Simulation summary

| Crystal | Space group | Case | Method | Remark | Result | measured |
|---|---|---|---|---|---|---|
| GdAl2Ge2 | P-3m1 | (0001) surface | r2SCAN meta-GGA | - | E_vac − E_F 4.14 eV | - |
| Cd2GeTe4 | I-4 | - | r2SCAN meta-GGA | - | mass density 5.67 g/cm^3; formation energy ΔE_cp relative to the most competing phases 8 meV per atom; cohesive energy (E_coh) 2.50 eV/atom | - |
| BaGeTeO6 | P312 | - | HSE06 hybrid DFT | - | theoretical VBM–CBM gap 5.14 eV | - |
| TiO2-II | - | - | r2SCAN meta-GGA | - | shear modulus 94 GPa; Young's modulus of elasticity 248 GPa | TiO2 (phase not stated): shear modulus 111 GPa, Young's modulus 283 GPa (298 K, isotropic average from single-crystal elastic constants) |
| Co2Ge(013) | Pnma | - | r2SCAN meta-GGA | - | E_vac − E_F 4.67 eV | - |
| YCrGeO5 | Pbam | - | HSE06 (on a learned potential's structures, which DFT didn't relax again where its forces were small, with any size correction from that potential's own relaxations, and in HSE06's lattice) | - | HSE06 migration barrier of interstitial Cu along the lowest-energy path 1.154 eV | - |
| RbAgBi2O4 | C2/m | (010) surface, atoms: as cut, against: InP | r2SCAN+rVV10 | - | semi-local DFT ionization potential (IP) 5.08 eV; semi-local DFT electron affinity (EA) 2.93 eV | - |
| ZnSc32Sb31 | Im-3m | spin-paired calculation | r2SCAN meta-GGA | - | mass density 5.79 g/cm^3; cohesive energy (E_coh) 3.94 eV/atom; DOS at the Fermi level 0.876 per eV per atom | - |
| VBiCa2O6 | Cmc21 | - | r2SCAN meta-GGA | - | ΔE_f -2.70 eV/atom | - |
| AgCu2AsS4 | I-42m | Cu vacancy | a hydrogen-like model (on r2SCAN's band mass) | a hydrogen-like estimate | acceptor level above the VBM 0.04 eV; depth of the deepest CTL from the closest band edge 0.04 eV | - |
| MgCa15Ge16N32(112) | I-4 | - | r2SCAN meta-GGA | may be polar | specific surface energy 1.81 J/m2 | - |
| Ga2ZnGeN4 | I-42m | - | HSE06 hybrid DFT | - | HSE06 Fermi surface complexity factor for electrons 1; m_e* (HSE06, lightest direction) 0.21 m_0; maximum eigenvalue of the electron effective mass tensor at the HSE06 level 0.21 m_0; minimum same-k energy spacing from the lowest conduction band to the next near the conduction band minimum in HSE06 1.38 eV; assured electron complexity factor (HSE06) 1; assured conduction-band density of states effective mass at the HSE06 level 0.20 m_0 | - |
| Nb8Sr5O24 | Pm-3m | - | r2SCAN meta-GGA | - | net magnetic moment μ 0.00 μB per atom | - |
| ZnMoTeO6 | P21212 | - | r2SCAN+D4 | - | ε_s 16.8 | - |
| HgCuSI | Pna21 | - | HSE06 hybrid DFT | - | theoretical VBM–CBM gap 1.75 eV | - |
| Al2MgSe4 | R-3m | - | G₀W₀@r2SCAN | - | theoretical E_g^G₀W₀ 2.87 eV | - |
| pseudowollastonite-type SrSiO3 | - | - | HSE06 hybrid DFT | - | theoretical smallest direct gap 6.47 eV; theoretical band gap including spin-orbit coupling 6.40 eV; mass density 3.63 g/cm^3; formation energy ΔE_cp relative to the most competing phases -67 meV per atom | density 3.65 g/cm³ (monoclinic) |
| CuCd2GaTe4 | Pmn21 | - | the study of doping limits (r2SCAN+rVV10, against HSE06's band edges) | - | E_C − E_F at the n-type doping limit 0.624 eV; p-type doping limit relative to the valence band maximum 0.11 eV | - |
| wurtzite-kesterite ZnAg2SiS4 | - | - | r2SCAN meta-GGA | - | shear modulus 20 GPa; Young's modulus of elasticity 56 GPa | - |
| HfIn2O5(101) | Pnma | - | r2SCAN meta-GGA | - | specific surface energy 0.99 J/m2 | - |
| Ni4Ti4Ge7(211) | I4/mmm | spin-paired calculation | r2SCAN meta-GGA | - | specific surface energy 1.51 J/m2 | - |
| Bi4Te3S3 | R-3m | - | r2SCAN+rVV10 | - | mean atomic volume 30.3 Å^3/atom | - |
| RhTa5 | C2/m | - | r2SCAN meta-GGA | - | net magnetic moment μ 0.00 μB per atom | - |
| AlCdSbSe | R3m | - | HSE06 hybrid DFT | - | theoretical smallest direct gap 1.27 eV | - |
| zircon VGdO4(100) | - | - | r2SCAN meta-GGA | - | ionization potential 7.52 eV | - |
| HfZn | Pm-3m | - | r2SCAN meta-GGA | - | ΔE_f -0.24 eV/atom | - |
| Au6Ca2Sb | P-3m1 | - | r2SCAN meta-GGA | - | mean atomic volume 21.8 Å^3/atom | - |
| SnPdDy | Pnma | - | r2SCAN meta-GGA | - | mean atomic volume 21.9 Å^3/atom | volume 21.63 Å³/atom (diffraction) |
| InMg2CuS4(102) | I-42m | - | r2SCAN meta-GGA | - | specific surface energy 0.64 J/m2 | - |
| monoclinic Ni4B3(11-2) | - | spin-paired calculation | RPBE | - | specific surface energy 1.69 J/m2 | - |
| rock-salt TaC | Fm-3m | no spin | r2SCAN meta-GGA | - | mean atomic volume 11.1 Å^3/atom | TaC (Fm-3m): volume 11.04 Å³/atom (diffraction) |
| CuGa3P2Se2 | P-4m2 | (001) surface | r2SCAN meta-GGA | - | specific surface energy 0.37 J/m2 | - |